ilmenite-type MgGeO3, uniaxially strained by -1% along [0001] by CHGNet 0.3.0+D3(BJ) (machine-learned potential) => atomic volume 10 Å³/atom [observed: unstrained MgGeO3 (R-3): volume 9.67 Å³/atom (diffraction)]
HgGaAlTe2SSe (P1) by r2SCAN meta-GGA => E_form -0.6 eV atom⁻¹
In3Al2As4Sb (R3m), lattice fixed to that of Ga3Al2As4Sb by TM => electronic DOS in a window of about ±0.2 eV centered on the Fermi energy 0.071 states/eV per atom
LiHS (Ama2) by r²SCAN+D4 (remark: without LO-TO splitting) => ω_max(Γ) 2658 cm-1
CO2 (R-3c) by B3LYP => theoretical lowest direct bandgap 8.767 eV
TiAl3 (Pm-3m), lattice fixed to that of TiRu3 by r2SCAN meta-GGA => theoretical Eg 0.0 eV [observed: unstrained TiAl3 (phase not stated): band gap 0 eV (metallic, no gap)]
ScAlSi (Cmcm) by rSCAN => atomic volume 17 Å³/atom
Ti4Pt4Pb3Si (Pmm2) by WC (remark: doubtful: it includes the strain energy of another functional's geometry) => E_form -0.6 eV atom⁻¹
Fe2CoPt3 (P2/m) by DFT-LDA => atomic volume 13 Å³/atom
Zn4STe3 (Cm) by r2SCAN meta-GGA => ⟨d⟩ from the Zn site to its 4 NNs 2.575 angstrom
CsInF2Cl2 (P4/mmm) by r2SCAN meta-GGA => photon energy at which the absorption coefficient reaches 10 μm⁻¹ 5.748 eV, spectral reflectance at 589 nm 6.103 %, real refractive index (589 nm) 1.656, imaginary part of the refractive index at 589 nm 0.000, real refractive index (193 nm) 1.891, imaginary part of the refractive index at 193 nm 0.335
SrBiF5 (C2/c) by GGA-PBEsol => mean electronic dielectric constant ε∞ 3.019, zero-frequency electronic refractive index (directional average) 1.738
TiMo2Al (Ama2) by HSE06 hybrid DFT (remark: doubtful: it includes the strain energy of another functional's geometry) => E_form -0.3 eV atom⁻¹
Cr3Si-type Nb3Sb, under 2 GPa by r2SCAN meta-GGA => νH 0.292, longitudinal sound velocity vl (polycrystalline) 5.849 km s⁻¹, polycrystalline shear wave velocity 3.170 km s⁻¹, ΘD (elastic) 400.5 K [observed: Nb3Sb (Pm-3n) at ambient pressure: Debye temperature 345 K (by calorimetry)]
Ge2SiC (P-4m2), uniaxially strained by +1.5% along [110] by PET-OMat-S (machine-learned potential) => atomic volume 17 Å³/atom
BiGaO2S (P4mm) by MACE-MPA-0 (machine-learned potential) => G_VRH 40.48 GPa, VRH Young's modulus 107.0 GPa, c11 160.8 GPa, c12 99.11 GPa, c13 56.23 GPa, c33 160.1 GPa